crystal	symmetry	case	functional	remark	result	observed
Ti2MoSb	P4/mmm	Ta substituting for Ti, 1 in 16	r²SCAN	-	lattice parameter a 3.448 Å; cell length c 5.827 Å; ⟨d⟩ from the doped site to its 14 NNs 3.031 Å; ΔV/V (per-atom volumes) 0.337 %	-
Pd4Ga3Ge	R3, no. 146	neutral Ge-site vacancy, 32-site supercell	HISS	-	DOS near EF (about ±0.4 eV) 0.235 states/eV per atom	-
Hf4C2AsS	P-6m2, no. 187	-	SevenNet-l3i5 (machine-learned potential)	-	C44 92.96 GPa; νH 0.296; longitudinal sound speed in the polycrystalline material 4.902 km/s; polycrystalline shear wave velocity 2.638 km/s; ΘD (elastic) 351.8 K	-
Cs2KIrO6	Fm-3m	F substituting for O, 1 in 24	PBEsol	-	calculated max. energy gap near EF 0.495 eV; calculated highest occupied to lowest unoccupied eigenvalue gap 0.000 eV	-
wolframite-type MgMoO4	P2/c	Si substituting for Mg, 25% Si	r²SCAN	-	cell spin magnetic moment 2 μB; largest atomic spin magnetic moment 0.508 μB	-
RbCaBrI2	P2_1/m, no. 11	-	PBEsol+D3(BJ)	-	electron effective mass m* 0.33 m_0	-
Hf2PdH2	I4/mmm, no. 139	(101) surface plane, 12.2 Å thick	rMS-RPBEl	-	work function φ 3.46 eV	-
Ba2Pd3As3	Immm, no. 71	Ca at the Ba position (next to 8 As and 6 Pd), 1-in-8 replacement	r²SCAN	-	lattice parameter a 4.446 Å; b-axis length 4.483 Å; cell length c 36.03 Å; ⟨d⟩ from the doped site to its 14 NNs 3.351 Å; ΔV/V (per-atom volumes) -1.606 %	-
CsBiSTe	R3m, no. 160	-	r2SCAN+rVV10	-	calculated bandgap 1.55 eV	-
La2Pd3AgGe4	P-4m2, no. 115	neutral Pd-site vacancy (4-fold site), 30-site supercell	HSE06	-	DOS near EF (about ±0.4 eV) 0.379 states/eV per atom	-
Na2TlNbO4	I-42m, no. 121	(100) surface plane, 14.7 Å thick	PBEsol	-	calculated bandgap 2.68 eV	-
Ni3Sn2Sb	Cmcm	(110) surface, 11.8 Å film	HSE06	-	work function φ 4.62 eV	-
ordered PbS0.75Te0.25	Pm, no. 6	Sb at the Pb position (site 1 of 4), 1-in-16 replacement	r²SCAN	doubtful: it includes the strain energy of another functional's geometry	ΔE_sub 1.50 eV	-
Cr23C6	Fm-3m, no. 225	-	r2SCAN+rVV10	-	formation energy per atom 0.08 eV per atom	formation enthalpy -289.9 kJ/mol (298 K, adiabatic oxygen combustion calorimetry)
epsilon-InSe	P-6m2, no. 187	vanadium at the Se position (site 1 of 2), 1-in-16 replacement	rVV10	doubtful	ΔE_sub 3.62 eV	-
InGa2Al3P6	R3, no. 146	-	HSE12s	-	calculated bandgap 2.26 eV	-
Rh7Pt	Fm-3m	Ni substituting for Pt, 1 in 4	r²SCAN	-	DOS near EF (about ±0.4 eV) 1.385 states/eV per atom	-
Ag2Pd4Al	P1, no. 1	-	EAM (force field)	-	GH 39.15 GPa; E_VRH 107.9 GPa; highest phonon frequency at q = 0 for the cell used in the calculation 265.4 1/cm; mixing enthalpy with respect to R-3 Ag6Al and R-3 Pd6Al 41.42 meV/atom; νH 0.378; longitudinal sound speed in the polycrystalline material 4.426 km/s	-
Mn2FeB2	P4/mbm, no. 127	-	PBEsol	-	DOS near EF (about ±0.4 eV) 0.829 states/eV per atom; spin polarization around the Fermi energy 13.53 %; largest atomic spin magnetic moment 1.574 μB	-
ordered Hf0.5Ti0.5VN2	R3m, no. 160	(11-20) surface plane, 4.5 Å thick	MACE-MPA-0 (machine-learned potential)	-	E_surf 2.19 J m⁻²	-
ordered In0.25Al0.75As	P3m1, no. 156	neutral As-site vacancy (site 2 of 4), 32-site supercell	r²SCAN	-	avg. 1NN radial relaxation around the defect (+ outward, − inward) -0.143 Å; largest host-atom relaxation distance 0.844 Å	-
Nb6Mo5Cu	Immm, no. 71	(001) surface plane, 13.5 Å thick	HSE06	doubtful: it includes the strain energy of another functional's geometry	E_surf 2.98 J m⁻²	-
TaVSi	Pnma, no. 62	(001) surface plane, 3.9 Å thick	SCAN+rVV10	-	work function φ 4.61 eV	-
KIrS2	R3m	-	SevenNet-l3i5 (machine-learned potential)	-	mean atomic volume 20.8 Å³ per atom	-